Simulation summary

NbHf₂C₂N [Imm2, #44] by DFT-PBEsol → density of states within about 0.2 eV of the Fermi energy 0.283 states/eV per atom
Mn3Fe2Ni2 [Imm2], at 5 GPa by MACE-MPA-0 (machine-learned potential) → cell volume per atom 10.9 A^3/atom
AuCu₂Fe [R-3m, #166], on the lattice of FePd2Au by DFT-PBEsol → average nearest-neighbour interatomic distance 2.646 angstrom, average distance from the Cu site to its 12 nearest neighbors 2.742 angstrom
Ti5Pb [Cmmm] by DFT-PBEsol → ΔEf -0.07 eV/atom
Sr2ScRuO6 [P4/mmm] by MVS → density of states within about 0.2 eV of the Fermi energy 0.678 states/eV per atom
RbCaVI2Cl4 [C2], spins alternating (010) planes by DFT-r2SCAN → net magnetic moment μ 0.00 Bohr magnetons per atom
Zr₂SnSe₃Te₂S [Cm, #8] by DFT (LDA) (remark: doubtful: it includes the strain energy of another functional's geometry) → ΔEf -0.93 eV/atom
Mn₄Nb₂GeSi [P4/mmm, #123] by DFT-r2SCAN (remark: doubtful: it relaxed to a cell whose proportions differ from the given one's by over 8%) → cell volume per atom 15.1 A^3/atom
Cd₅FeY [P4/mmm, #123], +1.6% biaxial strain in the (110) plane by MACE-MPA-0 (machine-learned potential) (remark: not the ground state) → cell volume per atom 23.2 A^3/atom
VReS₂Se₂ [P-6m2, #187], on the lattice of ZrVS2Se2 by PBEsol+DMFT → computed band-gap energy 0.00 eV
Cu₆GdLaCa [P6/mmm, #191] by PET-OMat-S (machine-learned potential) → bulk modulus K 61 GPa
Zn₂CuLaSi [Imm2, #44] by mBEEF (remark: doubtful: it includes the strain energy of another functional's geometry) → ΔEf -0.44 eV/atom
Al₂Pt₄La [I4/mmm, #139] by DFT (LDA) → density of states within about 0.2 eV of the Fermi energy 0.398 states/eV per atom
Al₄CuAg₂Pt [P3m1, #156] by PET-OMat-S (machine-learned potential) → stiffness matrix element C11 98.70 GPa, stiffness matrix element C12 175.4 GPa, stiffness matrix element C13 68.01 GPa, stiffness matrix element C33 183.0 GPa, stiffness matrix element C44 18.12 GPa
Al₃GaN₂As₂ [Cm, #8], -0.5% biaxial strain in the (010) plane by DFT-PBEsol → density of states within about 0.2 eV of the Fermi energy 0.035 states/eV per atom, strain energy per atom 0.329 meV per atom, direction-averaged in-plane stress σip (positive for tension) -0.758 GPa
SnGeS₂Se₂ [Cm, #8], +1% biaxial strain in the (100) plane by r2SCAN+D3(BJ) → cell volume per atom 23.2 A^3/atom
Sr3MgFe2O9 [P-3m1], -4.5% biaxial strain in the (0001) plane by LAK → harmonic mean of the directional hole effective masses 1.213 m_0, maximum site-projected spin moment 2.545 Bohr magnetons
Ni₂Mo₂W [I4mm, #107], -1.6% uniaxial strain along [001] by PET-MAD-S 1.6 (machine-learned potential) → strain energy per atom 3.985 meV per atom, longitudinal stress in uniaxial tension (+) or compression (−) -5.899 GPa
Hf₂Zr₂C₃N [R-3m, #166] by DFT-HSE06 (remark: doubtful: it includes the strain energy of another functional's geometry) → ΔEf -1.32 eV/atom
MnBaAs₂O₈ [C2/m, #12] by MACE-MPA-0 (machine-learned potential) → cell volume per atom 15.1 A^3/atom
PbLa₂BaO₆ [R-3, #148] by DFT-PBEsol → threshold energy for strong absorption (10 per micrometer) 2.914 eV, reflectance R at λ = 589 nm 16.62 %, refractive index at 589 nm 2.376, k (589 nm) 0.000, refractive index at 193 nm 1.918, k (193 nm) 1.183
FeIr2Al4 [I4/mmm], on the lattice of FeCo2Al4 by WC → net magnetic moment μ 0.00 Bohr magnetons per atom
C10H10Fe [P21/c], at 1 GPa by r2SCAN+D3(BJ) (remark: doubtful) → CBM effective mass 3.80 m_0
Hf2V3Cu [R-3m] by DFT-PBEsol → reflectance R at λ = 589 nm 59.87 %, refractive index at 193 nm 1.114
NiCo₅ [Cmmm, #65] by r2SCAN+rVV10 → computed band-gap energy 0.00 eV
Cu2ZnGeTe4 [I-42m] by PET-OMat-S (machine-learned potential) → cell volume per atom 28.0 A^3/atom
C₁₄H₈S₂ [P2₁/c, #14] by r2SCAN+D3(BJ) → cell volume per atom 10.8 A^3/atom; vs experiment: volume 11.02 Å³/atom (123 K, diffraction)
Cr6InSi [Pm-3] by PET-OMat-S (machine-learned potential) → softest optical mode frequency at q = 0 (negative if unstable) 136.7 1/cm
Ga₄Ca₃Si₂ [C2/m, #12], +2% uniaxial strain along [100] by DFT-r2SCAN → maximum distance from Ga to its first-shell neighbors 2.417 angstrom, mean transverse strain ε_trans -0.340 %
PtCr₂WC [P4/mmm, #123], -0.5% biaxial strain in the (001) plane by DFT-r2SCAN → strain along the (001) plane normal 0.137 %
CdPb₄S₃Se₂ [R3m, #160] by SCAN+rVV10 → harmonic mean of the directional hole effective masses 0.243 m_0
Co₅MoCr₂ [Cmmm, #65] by r2SCAN+rVV10 → ΔEf 0.32 eV/atom